Calculated properties

At the HSE06@PBE level, orthorhombic BPS4 (boron thiophosphate) in I222, orthorhombic shows a computed lowest direct band-gap energy E_dir of 3.318 eV. In the lab, BPS4 (alloy, Ibam) shows a band gap of 3.3 eV (UV-vis-NIR spectroscopy).

At the TPSS level, hexagonal BaC2 (barium dicarbide) in P6/mmm, hexagonal shows a DOS within ~0.2 eV of EF of 0.265 states/eV per atom and an average vF of 7.827 10⁵ m/s.